| Crystal | Symmetry | Case | Theory | Calculated bandgap [eV] | expt. |
|---|---|---|---|---|---|
| monoclinic MgZn₃SeTe₂S | Pm, No. 6 | - | HSE06 | 1.3 | - |
| tetragonal Ca₂InO₃F | P4/nmm, No. 129 | - | vdW-DF3-opt1 | 2.2 | - |
| orthorhombic Hf₂PtPd | Amm2, No. 38 | - | optB88-vdW | 0.0 | - |
| Ag2B2TeS2Se | C2 | - | RS-DDH | 1.8 | - |
| Cd2Hg3S3Se2 | Imm2 | +2.4% biaxial strain in the (001) plane, other dimensions held | PBEsol | 0.0 | - |
| D019 Fe₃Ga | - | ε = +1.6% along [0001], all other strain components zero | LDA | 0.0 | - |
| cubic Ba₂LaSbO₆ | Fm3̄m, No. 225 | with the lattice vectors of Ba₂HoSbO₆ | HSE06 | 6.0 | - |
| monoclinic NbTiGeSi₃ | C2, No. 5 | with the lattice vectors of HfTiGeSi₃ | HISS | 0.0 | - |
| tetragonal AuPO₄ | I4̄, No. 82 | - | mBEEF | 2.0 | - |
| rhombohedral CdTlAsSe | R3m, No. 160 | - | LDA | 0.0 | - |
| orthorhombic Zr₂TiGeO₈ | C222, No. 21 | - | evGW0@r2SCAN | 5.4 | - |
| Ti2ZrMo2 | R-3m | - | r²SCAN | 0.0 | - |
| cubic ReRuRhGe | F4̄3m, No. 216 | - | WC | 0.0 | - |
| Bi2S3 | R-3c | - | HSE06 | 1.5 | Bi2S3 (orthorhombic, Pnma): band gap 1.3 eV |
| orthorhombic Ti₃MoIr₂ | Cmmm, No. 65 | (001) plane strained biaxially by -0.5% | r²SCAN | 0.0 | - |
| rhombohedral CdInSbSe | R3m, No. 160 | with the lattice vectors of CdInAsSe | PBEsol | 0.0 | - |
| rhombohedral CoPtBr₆ | R3̄, No. 148 | - | HSE06 | 1.9 | - |
| cubic NbIrCo₄ | F4̄3m, No. 216 | - | HSE06 | 0.0 | - |
| cubic La₃AlS | Pm3̄m, No. 221 | with the lattice vectors of La₃ScS | LDA | 0.0 | - |
| tetragonal CdTl₂SiSe₄ | I4̄2m, No. 121 | with the lattice vectors of MgTl₂SiSe₄ | GLLB-SC | 1.8 | - |
| tetragonal GaAl₃P₂Sb₂ | P4̄m2, No. 115 | - | SCAN+rVV10 | 1.0 | - |
| coesite (SiO₂) | - | (010) plane strained biaxially by +1% | HSE06 | 7.5 | SiO2 (P3221): optical gap 8.5 eV (the onset of absorption, not the exciton's peak, at 80 K, by optical absorption, on a single crystal) |
| monoclinic Al₄Se₃S | Cm, No. 8 | - | r2SCAN+D3(BJ) | 1.6 | - |
| monoclinic Ga₄Al₃N₅AsP | Cm, No. 8 | - | HSE06 | 0.0 | - |